Computed values

| crystal | space group | case | method | remark | result | experiment |
|---|---|---|---|---|---|---|
| tetragonal HgAl₂Te₄ | I4̄ | - | r2SCAN+rVV10 | - | average volume per atom 32.1 Å^3/atom | - |
| hexagonal platinum monogermanide (PtGe) | P6₃/mmc | - | r2SCAN | - | bulk modulus B 167 GPa | - |
| BaSr23Ni24O72 | Cm | - | r2SCAN+U | - | net magnetic moment μ 0.00 μ_B/atom | - |
| orthorhombic Hf₃Zn₅ | Cmcm | - | r2SCAN | - | net magnetic moment μ 0.00 μ_B/atom | - |
| quadruple perovskite SmCu3Mn4O12 | Im-3 | - | r2SCAN | - | ΔE_f -1.92 eV per atom | - |
| TiCo2B4 | Immm | (112) surface | RPBE | - | RPBE E_ads(H₂, molecular) -0.16 eV | - |
| monoclinic SrBiO₃ | P2₁/c | - | r2SCAN | - | ΔE_f -2.00 eV per atom | - |
| orthorhombic Nd₃MoO₇ | P2₁2₁2₁ | - | HSE06 | 4f moments left out | net magnetic moment μ 0.00 μ_B/atom | - |
| 4H-barium manganite | - | - | r2SCAN+U | - | largest site-resolved magnetic moment 2.56 μ_B; spontaneous magnetization 0.00 T; lowest energy among non-FM spin configurations, referenced to FM -56 meV per magnetic atom | BaMnO3 (P63cm): ordered moment = 1.31 μB (for Mn, at 1.7 K, by neutron diffraction, on a powder) |
| orthorhombic In₅P₃Te₃ | Pmm2 | - | the study of doping limits (r2SCAN+rVV10, against HSE06's band edges) | - | CBM energy minus n-type Fermi-level pinning energy -0.284 eV; p-type Fermi level limit above E_v -0.44 eV | - |
| triclinic Li₇Mo₁₂S₁₆ | P1 | (100) facet | r2SCAN | - | surface energy per unit area 0.51 J/m^2 | - |
| NaInW2O8 | P2/c | - | r2SCAN+rVV10, without spin-orbit coupling, over all directions | - | electron effective mass 6.01 m₀ | - |
| fluorite-type PtAl2 | Fm-3m | - | r2SCAN | - | ρ_calc 8.06 g cm⁻³; energy relative to the most stable decomposition products -32 meV per atom; cohesive energy per atom 5.26 eV per atom; DOS at the Fermi level 0.38 per eV per atom | density = 7.963 g/cm³ (X-ray) |
| tetragonal Sc₅Au₂Sb | I4/mcm | - | r2SCAN | - | bulk modulus B 81 GPa | - |
| rhombohedral Sc₂S | R3̄m | (101̄1) facet | r2SCAN+rVV10 | - | work function φ 3.00 eV | - |
| Ta3Al2Si4 | C2 | (001) surface | the study of adsorption in HSE06 (starting from r2SCAN's structures) | - | HSE06 adsorption energy of H -0.746 eV | - |